rock-salt DyBi: theory against experiment

Resistivity at 300 K
- calculated, r2SCAN: 24.51 μΩ cm
- measured: 40.2 μΩ cm (single crystal, 300 K, four-probe ac)

Formation energy
- calculated, r²SCAN+rVV10: -1.126 eV/atom
- calculated, r2SCAN: -1.114 eV/atom
- measured: -45 kcal/mol, or -0.976 eV/atom (formation enthalpy, NaCl type)